Computed values

Formula  Space group  System  measured  Functional  Result
Cs2TlSbI6  I4/m  -  -  r²SCAN+rVV10, averaged at 300 K  mean hole effective mass mh* 0.16 m₀
ThZn2  P6_3/mmc  -  ThZn2 (P6/mmm): volume 21.23 Å³/atom (diffraction)  r2SCAN meta-GGA  atomic volume 21.5 Å^3/atom
LaNi2P2  I4/mmm  element: Ni  -  r2SCAN meta-GGA  mean Ni 2p3/2 core-level shift due to screening -0.10 eV
TiOsS  F-43m  -  -  r2SCAN meta-GGA  calculated bandgap 0.00 eV
Hf3ZnB4  P-6m2  -  -  r2SCAN meta-GGA  magnetization M 0.00 Bohr magnetons per atom
RbSbO2  C2/c  -  -  HSE06 hybrid DFT  calculated smallest valence-to-conduction band separation at the same k-point 3.23 eV
Tl2Ba3I8  C2  -  -  r²SCAN+rVV10  calculated smallest valence-to-conduction band separation at the same k-point 3.54 eV
LuCrC2  P6_3/mmc  -  -  r2SCAN meta-GGA  largest atom-resolved magnetic moment 1.42 Bohr magnetons; magnetisation μ0M 0.00 T; unsigned degree of spin polarisation at EF 0.0 %; FM stabilisation energy against the most favourable competing order -90 meV per magnetic atom
BaB2C5  C2  -  -  PBEsol, quasi-harmonic to first order  mean linear thermal expansivity at 300 K calculated with the PBEsol functional 1.8 ppm/°C; PBEsol mean coefficient of linear thermal expansion (CLTE) between 300 and 1000 K 3.2 ppm/°C; average Grüneisen parameter at 300 K (PBEsol) 0.37; αV BT (300 K, PBEsol) 0.55 MPa/K
Li3Al3SiCl16  P-43n  -  -  r2SCAN meta-GGA  mass per unit volume 1.84 g/cm^3; energy above the convex hull of competing phases 0 meV per atom; E_coh per atom 3.59 eV per atom
SrGeH  Cmcm  -  -  PBEsol with the coupling to phonons  Sommerfeld coefficient 2.74 mJ/(mol K²)
SrCu2Si2  I4/mmm  -  -  r2SCAN meta-GGA  intrinsic resistivity at 300 K 10.1 uOhm cm
Mg2ThSiN4  I-42m  -  -  HSE06 hybrid DFT  calculated bandgap 3.78 eV
Cs2Y2W3O13  P63/mmc  -  -  r²SCAN, of the electrons alone, at long wavelengths  refractive index 1.689; refractive index anisotropy (Δn) 0.002
TiNbB4  P6/mmm  -  -  r2SCAN meta-GGA  maximum zone-center phonon frequency without the nonanalytic correction 858 cm^-1; min. optical phonon freq. 241 cm^-1; root mean square phonon frequency ω_rms 534 cm^-1
Sr3Ca3P2Cl6  I2_13  gap: G0W0  -  the Bethe-Salpeter equation (on r²SCAN's bands, from G0W0's gap)  calculated first bright exciton energy (based on the G0W0 gap) 3.34 eV